Simulation summary

tetragonal Pd2SrSiP (space group #107), lattice fixed to that of SrPd2GeP / PBEsol / density of states within about 0.2 eV of the Fermi energy: 0.452 states/eV per atom
orthorhombic Al4NP2As (space group #25), +0.5% [001] uniaxial strain / PET-MAD-S 1.6 (machine-learned potential) / cell volume per atom: 18 Å³ per atom
trigonal Al2GaPSb2 (space group #156) / PBEsol (remark: without LO-TO splitting) / highest Γ-point phonon frequency: 418 1/cm
chalcopyrite magnesium silicon phosphide, +2% [110] uniaxial strain / r2SCAN / lowest zone-center optical phonon frequency (negative if imaginary): 133.9 1/cm / average electronic part of the relative permittivity: 7.755 / static refractive index n(0) averaged over directions: 2.785 [experimental value: unstrained MgSiP2 (I-42d): electronic permittivity = 7.622 (single crystal, along c, ellipsometry)]
orthorhombic sulfur dioxide (space group #41), external pressure of 1 GPa / PET-OMAD-S+D3(BJ) (machine-learned potential) (remark: without LO-TO splitting) / highest Γ-point phonon frequency: 1272 1/cm [experimental value: SO2 (Aea2) at ambient pressure: highest zone-centre phonon = 1322 cm⁻¹ (infrared absorption)]
In3Al2P2Sb3 (space group R3m) / LDA / Hill-averaged shear modulus G_H: 28.79 GPa / aggregate Young's modulus Y (VRH): 74.13 GPa / C11: 101.0 GPa / C12: 40.10 GPa / C13: 32.48 GPa / C33: 110.8 GPa
Al2BN2P (space group Imm2) / PBEsol (remark: doubtful) / static dielectric constant: 11
Mg2CdZn3Te6 (space group P3m1) / MACE-MPA-0+D3(BJ) (machine-learned potential) / C44: 11.96 GPa / Poisson's ratio from the Hill-averaged bulk and shear moduli: 0.351 / v_L (polycrystal): 3.648 km s⁻¹ / v_t (polycrystal): 1.748 km s⁻¹ / Debye temperature Θ_D from the average sound velocity: 185.8 K